Simulation summary

Ga2Sb2S3Te3, sheet, on the lattice of Sc2Sb2S3Te3; SCAN (remark: doubtful); ionization energy: 5.15 eV
ferroelectric sodium nitrite, uniaxial [010] strain of +1.6%, laterally clamped; GGA-PBEsol; lowest optical phonon at the zone centre (negative if imaginary): 122.7 cm⁻¹
beta-Fe2PO5, +1.6% strain applied along the [001] axis; r²SCAN; volume: 11.2 Å³/atom; vs experiment: unstrained Fe2PO5 (I41/amd): volume = 11.13 Å³/atom (17 K, diffraction)
MoCoAl10 in R-3; EAM (force field) (remark: doubtful: it relaxed to a cell whose proportions differ from the given one's by over 8%; without LO-TO splitting); highest zone-center phonon frequency: 298 cm-1
Ca2AuN in Fm-3m, No. 225; GGA-PBE; volume: 19.7 Å³/atom; vs experiment: Ca2AuN (Cmcm): volume = 19.89 Å³/atom (diffraction)
CuCrS2 in R3m, +2% biaxial strain in the (0001) plane, other dimensions held; MACE-MPA-0 (machine-learned potential); energy relative to the unstrained cell: 8.134 meV/atom; mean in-plane stress, positive in tension: 3.796 GPa
frankdicksonite (barium difluoride); LDA; volume: 18.7 Å³/atom; vs experiment: volume = 19.86 Å³/atom (diffraction)
B2 TiRu in Pm-3m, No. 221; LDA (remark: without LO-TO splitting); highest zone-center phonon frequency: 233 cm-1
Zn2HgS2Te in P3m1, on the lattice of Cd2HgS2Te; HSE03; calculated band gap: 0.00 eV
Bi2RuScO6 in P4/mmm; SevenNet-l3i5 (machine-learned potential); formation energy: -1.41 eV/atom
Sc4Se3Te3 in Pm; GGA-PBEsol; density of states within about 0.4 eV of the Fermi level: 0.126 states/eV per atom
ordered GaP0.75As0.25 in Amm2, No. 38, pressurized to 1.5 GPa; GGA-PBE; lattice constant a: 3.911 Å; lattice constant b: 7.819 Å; lattice constant c: 11.05 Å; density: 4.391 g/cm³; mean distance to the nearest neighbour: 2.380 Å; shortest distance from As to its first shell of neighbours: 2.427 Å